Computed values

B3Bi2Na3O9 (space group P21/c) by r2SCANh -> static dielectric constant κ 18
Bi3In3Zr10 (space group P-62m) by Ziman's formula (on r2SCAN's electron-phonon coupling, with PBEsol's spin-orbit correction) -> relative increase in electron-phonon resistivity with temperature at room temperature in r²SCAN (spin-orbit correction included, if any) 0.350 % per K
cerussite (PbCO3) (space group Pnma) by r2SCAN's bands fitted to HSE06's (with spin-orbit coupling) -> electronic band gap used (HSE06 hybrid functional, spin-orbit effects included) 4.49 eV
wurtzite-stannite CdCu2S4Si by Boltzmann equation in the hybrid HSE06 -> HSE06 BTE fraction of phonon thermal conductivity arising from intermode tunneling at room temperature 3.30 %, max/min LTC anisotropy at room temperature (DFT-HSE06 + BTE) 1.33, HSE06 lattice thermal conductivity along the least conductive direction at room temperature 3.38 W/m·K, mean ratio of phonon linewidth to phonon frequency at room temperature from the Boltzmann equation with HSE06 force constants 3.37 %, average κ_L at room temperature (HSE06, BTE) 4.04 W/m·K
CoRu4Si (space group P4/mmm) by r2SCAN+DMFT at 600 K with a fixed double counting, paramagnetic, with an assumed rate for phonons (remark: with mostly assumed scattering) -> dc resistivity ρ at T = 600 K (DMFT) 29 μΩ-cm
L21 MnNi2Sb, (331)-oriented surface by PBEsol (remark: perhaps lowered by a distortion) -> surface energy σ 1.3 J m⁻²
IrLi (space group P-6m2) by HSE06, intrinsic part, bands filled at 300 K -> σ_SH (HSE06) 686 ħ/e S/cm, collinear spin Hall conductivity from HSE06 with spins parallel to the spin current 62 ħ/e S/cm
MgBe2Se3 (space group Cmc21), (010) surface by r²SCAN -> surface energy σ 0.5 J m⁻²
Pd3Pt2 (space group I4/mmm) by r²SCAN -> volumetric mass density 15.61 g/cm3, formation energy with respect to competing phases 10 meV atom⁻¹, atomisation energy per atom 4.74 eV per atom, electronic DOS g(E_F) 1.54 per eV per atom
InS6Sc3 (space group C2/c), temperature: 900, bands: hse06, carriers: holes, doping: 19 by strained cells' levels (r2SCAN, without spin-orbit coupling) -> hole deformation potential 1.1 eV
F7PaRb2 (space group C2/c) by G0W0 from r2SCAN, before the exciton -> computed QP gap E_g (G₀W₀, no e–h interaction) 9.16 eV
BaZn2O3 (space group Immm) by evGW0 from r2SCAN -> E_g^dir (evGW₀) 4.41 eV
CaO13Sc4Si3 (space group P63) by r²SCAN -> shear modulus of elasticity 67 GPa, Young's modulus E 172 GPa
MoO6Sr3 (space group Cmc21) by r²SCAN -> bulk modulus 47 GPa
Hg5STe4 (space group R3m) by HSE06+D3 -> total magnetic moment per atom 0.0 μB per atom
LuNaO2 (space group R-3m) by r2SCANh -> computed minimum direct energy gap 5.39 eV, computed band gap with SOC 5.29 eV, volumetric mass density 7.33 g/cm3, formation energy with respect to competing phases -140 meV atom⁻¹
WTeSe (space group P-3m1) by r2SCAN+D4 -> computed bandgap 0.8 eV
FeNa3O3 (space group P21/c) by r²SCAN -> shear modulus of elasticity 33 GPa, Young's modulus E 85 GPa
mercurous nitrate (space group P21) by rev-vdW-DF2 -> volumetric mass density 5.58 g/cm3, formation energy with respect to competing phases 5 meV atom⁻¹
Co8TaZr3 (space group R3m), (11-26)-oriented surface by r²SCAN -> surface energy σ 2.4 J m⁻²
chalcopyrite As2BeSi by r²SCAN -> r2SCAN-BTE phonon thermal conductivity at room temperature, maximised over all directions 124.49 W/m·K
MnP-type nickel monosilicide (space group Pnma) by r2SCAN, from the Fermi surface -> direction-averaged plasma frequency 5.43 eV [experiment: plasma energy 3.8 eV (Drude fit to optical constants)]
gallium(III) telluride (space group Cc) by r²SCAN (remark: the doped crystal may be unstable) -> λ (r2SCAN, 0.1 holes/atom) 0.59, logarithmic average phonon frequency ω_log at 0.1 holes per atom in r2SCAN 4.2 meV, superconducting T_c from an anisotropic r2SCAN calculation at a hole concentration of 0.1 per atom 1.1 K, superconducting T_c at 0.1 holes/atom (r2SCAN) 1.0 K
L10 CrPt by r²SCAN -> shear modulus of elasticity 130 GPa, Young's modulus E 319 GPa
ClCs3S (space group Pnma) by r²SCAN -> bulk modulus 12 GPa
Mo3Si4 (space group I4/mmm) by r²SCAN -> bulk modulus 221 GPa
BaMnBiF (space group P4/nmm) by HSE06 -> Δn at 193 nm (HSE06 bands) 0.051, index of refraction at λ = 193 nm (HSE06) 1.26
SbSnTi (space group Fddd) by r²SCAN -> total magnetic moment per atom 0.0 μB per atom
CdMg3S4 (space group P-43m) by HSEsol (remark: without LO-TO splitting) -> highest optical phonon frequency at Γ 346 cm^-1
NaO2Tl (space group R-3m) by G0W0 from r2SCAN -> computed minimum direct gap minus fundamental gap from G0W0, excluding exciton binding 0.11 eV
CNTi4 (space group Imma) by r²SCAN (remark: the magnetic order is undecided) -> largest local moment 0.07 μ_B, volume magnetization μ_0M 0.07 T, abs(P(E_F)) 24 %, E(lowest non-FM order) − E(FM) 2 meV per magnetic atom
Ir3Si (space group I4/mcm), (112)-oriented surface by r²SCAN -> electron work function 5.1 eV